DFT results

Cu / DFT-PBE / density of states within about 0.2 eV of the Fermi level 0.305 states/eV per atom / mean Fermi velocity 10.89 10⁵ m/s / shear modulus (Hill average) 50.27 GPa / Young's modulus (Hill average) 134.7 GPa / elastic constant C11 174.9 GPa / elastic constant C12 123.1 GPa [expt.: shear modulus 46.4 GPa (fcc), Young's modulus 117 GPa (fcc), C11 170.2 GPa (single crystal), C12 121.4 GPa (A1, single crystal, 298 K, adiabatic)]
MnO2 [Pnnm], +1% uniaxial strain along [001] / DFT-PBEsol / density of states within about 0.2 eV of the Fermi level 0.218 states/eV per atom / largest spin moment on one atom 2.445 μB / energy relative to the unstrained cell 0.840 meV/atom / uniaxial stress, positive in tension 3.617 GPa [expt.: unstrained MnO2 (rutile, P42/mnm): ordered moment 2.34 μB (for Mn, neutron scattering)]
δ-WN, +3.6% uniaxial strain along [1-100], other dimensions held / DFT-PBEsol / density of states within about 0.2 eV of the Fermi level 0.526 states/eV per atom / mean Fermi velocity 6.874 10⁵ m/s / uniaxial stress, positive in tension 21.84 GPa
SnIn2Te4, sheet / revPBE / density of states within about 0.2 eV of the Fermi level 0.248 states/eV per atom
D019 Ti3In [P63/mmc] / WC (remark: doubtful) / density of states within about 0.2 eV of the Fermi level 0.882 states/eV per atom
TaTiC2 [P4/mmm], at 15 GPa / LDA+SOC / density of states within about 0.2 eV of the Fermi level 0.291 states/eV per atom / mean Fermi velocity 6.939 10⁵ m/s
Sc3CoC4 [Immm], +4.5% biaxial strain in the (001) plane / DFT-PBEsol / density of states within about 0.2 eV of the Fermi level 0.492 states/eV per atom / energy relative to the unstrained cell 51.49 meV/atom / mean in-plane stress, positive in tension 15.58 GPa
Sb4Bi3Br3 [C2/m], on the lattice of Sb4Bi3Cl3 / AM05 / density of states within about 0.2 eV of the Fermi level 0.519 states/eV per atom
β-Hf / PBEsol+SOC / density of states within about 0.2 eV of the Fermi level 1.810 states/eV per atom / mean Fermi velocity 3.967 10⁵ m/s
AsAlN2 [P3m1] / AM05 / density of states within about 0.2 eV of the Fermi level 0.306 states/eV per atom
BiCuTe2 [R-3m] / MS2 / density of states within about 0.2 eV of the Fermi level 0.320 states/eV per atom / mean Fermi velocity 6.671 10⁵ m/s
gray antimony (Sb) / WC (remark: doubtful: the k-mesh, or the interpolation on it, may be too coarse) / density of states within about 0.2 eV of the Fermi level 0.071 states/eV per atom
Si2CGe [P3m1] / DFT-PBE / density of states within about 0.2 eV of the Fermi level 0.174 states/eV per atom
Ti2Co2SiGe [P-6m2] / DFT-PBE / density of states within about 0.2 eV of the Fermi level 1.313 states/eV per atom / spin polarisation near the Fermi level -51.12 % / largest spin moment on one atom 1.189 μB
NbTiC2 [P4/mmm] / r²SCAN+rVV10 / density of states within about 0.2 eV of the Fermi level 0.308 states/eV per atom / mean Fermi velocity 6.543 10⁵ m/s
InAu3 [P-3m1] / PBEsol+SOC / density of states within about 0.2 eV of the Fermi level 0.364 states/eV per atom